Calculated properties

With HSE06, we obtain for GeHfO3 (Pm-3m) a cell volume per atom of 13 Å³/atom.
Calculations on Rh2Li3 (R-3m) (under an applied pressure of 4 GPa) with PET-OMAD-S (machine-learned potential) yield a cell volume per atom of 14 Å³/atom.
Calculations on VMnAl2 (P4/mmm) with SevenNet-0 (machine-learned potential) yield a cell volume per atom of 14 Å³/atom.
As measured, TeCl4 (C2/c) has a volume of 30.23 Å³/atom (diffraction). With rev-vdW-DF2, we obtain for TeCl4 (I4_1/amd) a cell volume per atom of 29 Å³/atom.
Calculations on Nb2Au3 (I4/mmm) with PBEsol yield a cell volume per atom of 17 Å³/atom.
With HSE06, we obtain for Ba2YInAg2S2Se4 (C2/m) ([100] axis strained uniaxially by +1.5%) a cell volume per atom of 26 Å³/atom.
With MACE-MPA-0 (machine-learned potential), we obtain for Lu3Si7 (Cmmm) a cell volume per atom of 18 Å³/atom.
Calculations on YRh2B2C (I4/mmm) with PBEsol yield a cell volume per atom of 12 Å³/atom.
Calculations on Ni5CuSb2 (R3m) (R3m site ordering, fraction of unlike pairs = 25%) with MACE-MPA-0 (machine-learned potential) yield a cell volume per atom of 14 Å³/atom.
Calculations on BaSrIrO4 (I4mm) with SevenNet-l3i5 (machine-learned potential) yield a cell volume per atom of 15 Å³/atom.
Experimentally, Ba2ZrO4 (I4/mmm) has a volume of 17.16 Å³/atom (diffraction). With OFR2, we obtain for K2NiF4-type Ba2ZrO4 a cell volume per atom of 17 Å³/atom.
Calculations on NiPdIn2 (Pmm2) (+0.5% isotropic strain within the (001) plane) with PBEsol yield a cell volume per atom of 16 Å³/atom.
With r²SCAN, we obtain for In3GaP3As (Cm) a cell volume per atom of 25 Å³/atom.
With MACE-MPA-0 (machine-learned potential), we obtain for Cs4Li2PBi (Amm2) a cell volume per atom of 42 Å³/atom.
Experiment gives WO3 (P21/c) a volume of 13.22 Å³/atom (diffraction). With HSE06, we obtain for orthorhombic WO3 (Pbcn) a cell volume per atom of 14 Å³/atom.
With HSE06, we obtain for Sc2Se2Te (Immm) (+0.5% isotropic strain within the (001) plane) a cell volume per atom of 27 Å³/atom.